Computed values

With PET-OMAD-S (machine-learned potential), we obtain for ordered HgS₀.₂₅Se₀.₂₅Te₀.₅ (space group P3m1, #156) (remark: without LO-TO splitting) a highest zone-center phonon frequency of 251 cm-1.
With GFN1-xTB (tight binding), we obtain for indium(III) phosphide (remark: without LO-TO splitting) a highest zone-center phonon frequency of 333 cm-1. Experimentally, it has a highest zone-centre phonon of 308.2 cm⁻¹ (zincblende, 4.2 K, quoted from earlier work).
With BLYP, we obtain for diamond (carbon) (remark: without LO-TO splitting) a highest zone-center phonon frequency of 1266 cm-1. Experimentally, it has a highest zone-centre phonon of 1332 cm⁻¹ (diamond, single crystal, Raman).
Calculations on ordered Ga₀.₈Al₀.₂As (space group R3m, #160) with PET-OMAD-S (machine-learned potential) (remark: without LO-TO splitting) yield a highest zone-center phonon frequency of 361 cm-1.